GaSc$_{3}$N$_{4}$ [I4/mmm] / r²SCAN (remark: without LO-TO splitting) / top zone-centre optical mode: 571 cm-1
SiGeN$_{2}$O [P1], +1.5% biaxial strain in (001), no Poisson relaxation / LMBJ / theoretical electronic band gap: 4.98 eV
TaSTe [F-43m] / PBEsol / mean atomic volume: 23.7 Å3/atom
WTiCN [Pmn2$_{1}$] / PBEsol / electron-phonon resistivity at 300 K: 65.4 μΩ·cm
HfNi2Si2 [I4/mmm], +2% uniaxial strain along [001] / PBEsol / ρ$_{0}$ × λ (∥ c): 7.143 10⁻¹⁶ Ω m² / E$_{strained}$ − E$_{unstrained}$: 2.752 meV atom⁻¹ / uniaxial stress σ (positive in tension): 3.471 GPa
Mg$_{2}$Na$_{2}$PAs [P4mm] / PBEsol / formation energy from the elements: -0.62 eV per atom
Pt$_{2}$VSe$_{4}$Te$_{2}$ [C2/m] / r²SCAN+rVV10 / lowest optical phonon frequency at Γ (imaginary shown as negative): -63.03 cm-1
AgScO$_{2}$ [P6$_{3}$/mmc] / GW (G0W0 from PBE) / theoretical direct band gap: 4.003 eV
Bi3InS6 [R3m], +3% biaxial strain in the (0001) plane / PET-MAD-S 1.6+D3(BJ) (machine-learned potential) / E$_{strained}$ − E$_{unstrained}$: 13.91 meV atom⁻¹ / average in-plane stress (σ$_{xx}$ + σ$_{yy}$)/2 (tensile > 0): 2.949 GPa
GaB2NAs2 [P3m1] / r²SCAN0 / theoretical direct band gap: 1.624 eV
RhTa$_{2}$ [I4/mcm], fixed Ta$_{2}$Co cell / HSE06 / DOS within ~0.2 eV of E$_{F}$: 0.467 states/eV per atom
OsSrCs$_{2}$O$_{6}$ [Fm$\bar{3}$m] / MN15-L / theoretical direct band gap: 1.399 eV
Cu$_{3}$YB$_{2}$ [P6/mmm] / PET-OMat-S (machine-learned potential) / mean atomic volume: 11.9 Å3/atom
Ga$_{2}$NiRhLa [I$\bar{4}$m2] / r²SCAN / formation energy from the elements: -0.70 eV per atom
Lu$_{2}$S$_{2}$BrI [Pmm2] / HSE06+D3(BJ) / formation energy from the elements: -2.28 eV per atom
delafossite CuScO$_{2}$ [R$\bar{3}$m], uniaxial strain ε = -2.4% along [1$\bar{1}$00] / r²SCAN+D3(BJ)-ATM / lowest optical phonon frequency at Γ (imaginary shown as negative): 137.3 cm-1 / average electronic part of the relative permittivity: 5.573 / orientationally averaged refractive index in the long-wavelength limit: 2.361
indium orthoniobate [Pnc2], -1.2% (001) biaxial strain / PBEsol / mean atomic volume: 12.0 Å3/atom; vs measured: unstrained InNbO4 (P2/c): volume 11.96 Å³/atom (diffraction)
Au$_{4}$Zr [I4/m] / LDA / theoretical electronic band gap: 0.00 eV
Cu$_{3}$SrO$_{4}$ [P4/mmm] / PBEsol / transverse sound velocity v$_{t}$ of the polycrystalline aggregate: 2.726 km s⁻¹ / Θ$_{D}$ (elastic): 384.9 K
GaNi$_{2}$Cu$_{2}$Zr [Imm2], -1% (001) biaxial strain / r²SCAN / DOS within ~0.2 eV of E$_{F}$: 0.690 states/eV per atom / E$_{strained}$ − E$_{unstrained}$: 1.640 meV atom⁻¹ / average in-plane stress (σ$_{xx}$ + σ$_{yy}$)/2 (tensile > 0): -2.011 GPa
OsBeSi [I4mm] / PBEsol (remark: without LO-TO splitting) / top zone-centre optical mode: 581 cm-1
Al$_{2}$In$_{2}$NP$_{3}$ [Pmm2], uniaxial strain ε = -3% along [010] / PBEsol / mean atomic volume: 19.5 Å3/atom
SrCuO6I [P312] / r²SCAN+D4 / formation energy from the elements: -1.26 eV per atom
Ge$_{3}$Se$_{4}$O$_{2}$ [P1], +2.4% biaxial strain in (010), no Poisson relaxation / r²SCAN / lowest optical phonon frequency at Γ (imaginary shown as negative): 46.07 cm-1 / average electronic part of the relative permittivity: 6.213 / orientationally averaged refractive index in the long-wavelength limit: 2.493